Calculated properties

Compound & Symmetry & System & Functional & Cell volume per atom [Å³ per atom] & experiment \\
\hline
Ni0.75Cu0.25O & Fm-3m, No. 225 & random substitutional alloy & r2SCAN+U & 9.2 & - \\
tetragonal GeNbTe & P4/nmm, No. 129 & - & r2SCAN+rVV10 & 21.9 & - \\
monoclinic ZnLa2O4 & C2/m, No. 12 & - & r2SCAN meta-GGA & 16.9 & - \\
Pt0.762Ir0.238S2 & P-3m1, No. 164 & random substitutional alloy & r2SCAN+rVV10 & 17.6 & - \\
In1.75Ga5.25Te10 & R32, No. 155 & random substitutional alloy & r2SCAN+rVV10 & 32.7 & - \\
tetragonal Gd2Ba2O5 & P4mm, No. 99 & - & r2SCAN meta-GGA & 18.9 & - \\
tetragonal Cu3Sr6N5 & P42mc, No. 105 & - & r2SCAN meta-GGA & 19.5 & volume = 19.63 Å³/atom (diffraction) \\
ZnS0.967O0.033 & P63mc, No. 186 & random substitutional alloy & r2SCAN meta-GGA & 19.3 & - \\
monoclinic Hf2Y2N3 & C2/m, No. 12 & - & r2SCAN meta-GGA & 15.1 & - \\
monoclinic SnPuKS3 & P21/m, No. 11 & - & r2SCAN+rVV10 & 29.6 & - \\
MoSe1.778S0.222 & P63/mmc & random alloy & r2SCAN+rVV10 & 20.4 & - \\
Ti0.875V0.125O2 & Pbca, No. 61 & random substitutional alloy & r2SCAN meta-GGA & 10.7 & - \\